CoNiRuSi8V (Cm, #8) by AM05 (remark: doubtful: it includes the strain energy of another functional's geometry) → ΔH_f -0.38 eV atom⁻¹
BiBr6Sb (C2, #5) by PBE+D3(BJ) → ΔH_f -0.91 eV atom⁻¹
beta-GaHO2 (Pmn21, #31) by rSCAN (remark: doubtful: it includes the strain energy of another functional's geometry) → ΔH_f -1.72 eV atom⁻¹; vs expt.: GaHO2 (Pnma): formation enthalpy -705.1 kJ/mol, or -1.827 eV/atom (powder, from solubility measurements and heat-capacity entropy)
Cd2Zn2SeS3 (Fmm2) by DFT-PBE → ΔH_f -0.69 eV atom⁻¹
S10Sn3Ti2 (C2/m, #12), free-standing 2D crystal, 1 monolayer by vdW-DF-cx (remark: doubtful: it includes the strain energy of another functional's geometry) → ΔH_f -0.83 eV atom⁻¹
tetragonal Pt2Si by rev-vdW-DF2 → ΔH_f -0.61 eV atom⁻¹; vs expt.: formation enthalpy -190 kJ/mol, or -0.64 eV/atom (298.15 K, calorimetry)
CoFe5Ga2Ti4 (Amm2, #38) by DFT-PBE (remark: doubtful) → ΔH_f -0.37 eV atom⁻¹
BiCuOTe (P4/nmm, #129) by PBE+D3(BJ) (remark: doubtful: it includes the strain energy of another functional's geometry) → ΔH_f -0.60 eV atom⁻¹